trigonal AsHfSbZr (P-3m1, No. 164)
functional: r²SCAN
cell volume per atom: 22.0 Å^3/atom

TiVSi (P4/nmm)
functional: LDA
cell volume per atom: 13.8 Å^3/atom

wurtzite CdS
functional: Stillinger-Weber (force field)
cell volume per atom: 24.8 Å^3/atom
observed: volume = 25.12 Å³/atom (diffraction)

rhombohedral AuBiS2 (R-3m, No. 166)
functional: r²SCAN
cell volume per atom: 21.7 Å^3/atom

orthorhombic CdCu2GeS4, -0.5% equibiaxial strain in (010)
functional: r²SCAN
cell volume per atom: 19.7 Å^3/atom
observed: unstrained CdCu2GeS4 (Pmn21): volume = 19.85 Å³/atom (diffraction)

orthorhombic Cu2SnTe3 (Imm2, No. 44), under 1 GPa
functional: GGA-PBEsol
cell volume per atom: 27.5 Å^3/atom

famatinite-type In3GaAs4 (I-42m), +1.5% uniaxial strain along [001]
functional: r²SCAN
cell volume per atom: 27.1 Å^3/atom

rhombohedral CsCuF6 (R-3, No. 148)
functional: r²SCAN
cell volume per atom: 16.4 Å^3/atom

C8H7BrO2 (P-1), at 8 GPa
functional: rVV10
cell volume per atom: 8.1 Å^3/atom
observed: C8H7BrO2 (P-1) at ambient pressure: volume = 10.70 Å³/atom (173 K, diffraction)

tetragonal Ni4Pt (I4/mmm, No. 139), non-spin-polarized
functional: r²SCAN
cell volume per atom: 11.5 Å^3/atom

YGe3 (Cmcm), at 4 GPa
functional: GGA-PBEsol
cell volume per atom: 19.1 Å^3/atom

monoclinic Cu3Ni2Ru (Pm, No. 6), +2% equibiaxial strain in (010)
functional: r²SCAN
cell volume per atom: 11.8 Å^3/atom